Calculated properties

We ran PBEsol on Bi2 C4 O16 Rb6 S1 [Fd-3, no. 203] and found that its D(E) averaged from about 0.4 eV below to about 0.4 eV above E_F is 0.198 states/eV per atom. When La2SnO2 [I4/mmm] is calculated with PBEsol, the E_f is -2.57 eV per atom. When HfTi3C3Si [R3m] (+1% uniaxial strain along [0001], other dimensions held) is calculated with LDA, the D(E) averaged from about 0.2 eV below to about 0.2 eV above E_F is 0.310 states/eV per atom. We ran r2SCAN on Ag2 Al1 Ti1 [Fm-3m, no. 225] (using the TiCu2Al cell parameters) and found that its D(E) averaged from about 0.2 eV below to about 0.2 eV above E_F is 0.475 states/eV per atom, its mean Fermi speed is 4.702 10⁵ m/s, its arithmetic mean of the Voigt and Reuss shear moduli is 63.07 GPa, its VRH-averaged elastic modulus E is 176.9 GPa, its second-order elastic constant C11 is 318.4 GPa and its second-order elastic constant C12 is 294.4 GPa. When Mn3Sn [P63/mmc] (at 4 GPa) is calculated with r2SCAN, the D(E) averaged from about 0.2 eV below to about 0.2 eV above E_F is 0.733 states/eV per atom, the spin polarization near the Fermi level is -44.88 % and the maximum atom-resolved spin moment is 3.703 Bohr magnetons. When Mn3Sn (P63/mmc) at ambient pressure is measured, the ordered moment is 3 μB (for Mn, by neutron diffraction). We ran HSE06 on Au1 Ba1 [Pnma, no. 62] (uniaxial strain ε = +1.5% along [010]) and found that its calculated band gap is 0.00 eV. When Fe4 Ru1 Ti5 [P4/mmm, no. 123] (uniaxial strain ε = +1.6% along [110]) is calculated with SevenNet-0 (machine-learned potential), the cell volume per atom is 13.3 A^3/atom. We ran r2SCAN on Hg3 S2 Se1 [P6_3mc, no. 186] (+3% biaxial strain parallel to (0001), zero out-of-plane strain) and found that its strain-induced change in total energy is 17.38 meV per atom and its average in-plane normal stress (+ tensile, − compressive) is 3.236 GPa.